crystal  space group  case  functional  remark  result  measured
silver(II) hexafluoroantimonate  P-1  -  r2SCAN+D3(BJ)  doubtful: two programs disagree under rVV10  lattice constant a 5.078 angstrom  a = 5.224, b = 5.467, c = 8.779 Å (single crystal, single-crystal X-ray diffraction, on the paper's own axes)
KAg3ZrSe4  P-43m  +1.6% uniaxial strain along [110]  AM05  -  computed energy gap 1.20 eV  -
YSc<sub>2</sub>Al<sub>6</sub>  P6/mmm  -  r2SCAN+SOC  -  V/N 19.2 Å^3/atom  -
InGa5Sb3As3  P3m1  -  DFT-PBEsol  -  lowest ω<sub>opt</sub>(Γ) (< 0 if imaginary) 28.69 cm-1; average κ<sub>L</sub> at 300 K 12.91 W/m·K; phonon thermal conductivity perpendicular to the c-axis at 300 K 14.62 W/m·K; lattice thermal conductivity (κ<sub>xx</sub> + κ<sub>yy</sub> + κ<sub>zz</sub>)/3 at 300 K with one isotope per element 13.08 W/m·K  -
LaPtPdAu  Pmmm  -  DFT-PBEsol  -  B<sub>0</sub> 137 GPa  -
Heusler MnCo2Si  Fm-3m  +4.5% biaxial strain in the (110) plane  MACE-MPA-0 (machine-learned potential)  -  V/N 11.7 Å^3/atom  unstrained MnCo2Si (Fm-3m): volume = 11.09 Å³/atom (diffraction)
Zr2SSeTe2  P3m1, No. 156  -1% uniaxial strain along [11-20]  rev-vdW-DF2  -  computed energy gap 0.00 eV  -
δ-AuSn  P63/mmc  +1% uniaxial strain along [0001], other dimensions held  GAM  -  lowest ω<sub>opt</sub>(Γ) (< 0 if imaginary) 47.82 cm-1  -
Ba2PdCuSb2  P-6m2  -  mBEEF  -  DOS within ~0.2 eV of E<sub>F</sub> 0.238 states/eV per atom  -
MgHg<sub>4</sub>STe<sub>4</sub>  I-4m2  (001) plane strained biaxially by +1.5%  DFT (r2SCAN)  without LO-TO splitting  highest-frequency Γ mode without LO–TO splitting 262 cm-1  -
V<sub>3</sub>IrGeSi<sub>3</sub>  R3  -  r2SCAN+rVV10  -  V/N 13.3 Å^3/atom  -
GaAlBN<sub>3</sub>  Imm2  -  DFT (r2SCAN)  -  m<sub>e</sub>* 0.42 m0  -
CdHgSnGeAs<sub>4</sub>  I-4  -  WC  doubtful: it includes the strain energy of another functional's geometry  enthalpy of formation 0.01 eV/atom  -
vanadium diboride  R-3m  -  DFT (r2SCAN)  -  V/N 8.8 Å^3/atom  VB2 (P6/mmm): volume = 7.82 Å³/atom (diffraction)
ordered Si<sub>0.5</sub>Ge<sub>0.5</sub>  Cm  -  DFT (r2SCAN)  -  lattice constant a 13.01 angstrom; unit cell dimension b 3.924 angstrom; c-axis length 5.550 angstrom; volumetric mass density 3.914 g/cc; mean NN distance 2.381 angstrom; lattice angle β of the conventional cell 115.2 °  -
Pd<sub>2</sub>Pt<sub>2</sub>Al  C2/m  lattice fixed to that of Ni<sub>2</sub>Pt<sub>2</sub>Al  TASK  -  DOS within ~0.2 eV of E<sub>F</sub> 0.638 states/eV per atom  -
InGaNBi  Pmn2<sub>1</sub>  -  PBEsol+D3(BJ)  doubtful: it includes the strain energy of another functional's geometry  enthalpy of formation 0.15 eV/atom  -
Ti<sub>3</sub>Zn  Pm-3n  -  MS-PBEl  -  DOS within ~0.2 eV of E<sub>F</sub> 0.989 states/eV per atom  -
SnZrSiGeO<sub>7</sub>  P1  -  DFT (r2SCAN)  -  lowest ω<sub>opt</sub>(Γ) (< 0 if imaginary) 71.43 cm-1  -
ordered AlP<sub>0.4</sub>Sb<sub>0.6</sub>  Imm2  -  DFT (r2SCAN)  without LO-TO splitting  highest-frequency Γ mode without LO–TO splitting 423 cm-1  -
W<sub>3</sub>V  P4/mmm  -  DFT (LDA)  -  mean Fermi speed 7.347 10⁵ m/s; Hill shear modulus 139.3 GPa; E<sub>Hill</sub> 363.5 GPa; elastic stiffness constant C<sub>11</sub> 484.6 GPa; elastic stiffness constant C<sub>12</sub> 235.7 GPa; elastic stiffness constant C<sub>13</sub> 205.4 GPa  -
Al7P4As3  R3m  -  DFT (r2SCAN)  -  lowest ω<sub>opt</sub>(Γ) (< 0 if imaginary) 49.09 cm-1; direction-averaged optical dielectric constant 7.687; directionally averaged long-wavelength refractive index 2.772; birefringence Δn (n<sub>e</sub> − n<sub>o</sub>) 0.001  -
GeSi3O8  Pmmm  -  DFT (r2SCAN)  -  B<sub>0</sub> 297 GPa  -
Mg<sub>2</sub>AgAlSe<sub>4</sub>  I-42m  (001) plane strained biaxially by +2.4%  DFT-PBEsol  -  static k value 8.4  -
Ca<sub>5</sub>Mg<sub>3</sub>Si<sub>4</sub>  P-43m  -  PET-OMAD-S (machine-learned potential)  -  enthalpy of formation -0.36 eV/atom  -
InGa3TiSb5  R3m  -  PET-OMat-S (machine-learned potential)  -  V/N 31.8 Å^3/atom  -
1T-SnSe2  P-3m1  +0.75% uniaxial strain along [1-100]  GW (G0W0@HSE06)  -  computed energy gap 1.45 eV  unstrained SnSe2 (1T layered hexagonal (trigonal), P-3m1): band gap = 1.0 eV (optical absorption)
AuLiCuPSe<sub>4</sub>  I-4  +0.5% strain applied along the [001] axis  r2SCAN+SOC  -  strain energy 0.052 meV/atom; uniaxial tensile stress (negative in compression) 0.147 GPa  -
Mn<sub>4</sub>Fe<sub>2</sub>GeSi  P-4m2  pressurized to 16 GPa  DFT (LDA)  doubtful  DOS within ~0.2 eV of E<sub>F</sub> 0.392 states/eV per atom; degree of spin polarisation around E<sub>F</sub> 71.69 %; maximum atom-resolved spin moment 2.680 Bohr magnetons  -
orthorhombic rubidium sodium lithium hydride (RbNaLiH3)  Imm2  -  DFT (r2SCAN)  -  direction-averaged optical dielectric constant 2.913; directionally averaged long-wavelength refractive index 1.707  -
BaFeO<sub>3</sub>  Pm-3m  (001) plane strained biaxially by -2.25%  PET-OMat-S (machine-learned potential)  without LO-TO splitting  highest-frequency Γ mode without LO–TO splitting 473 cm-1  -
ZrMo<sub>3</sub>S<sub>5</sub>Te<sub>3</sub>  P3m1  -  r2SCAN+D3(BJ)  -  lattice constant a 3.346 angstrom; c-axis length 26.20 angstrom; volumetric mass density 6.029 g/cc; mean NN distance 2.534 angstrom  -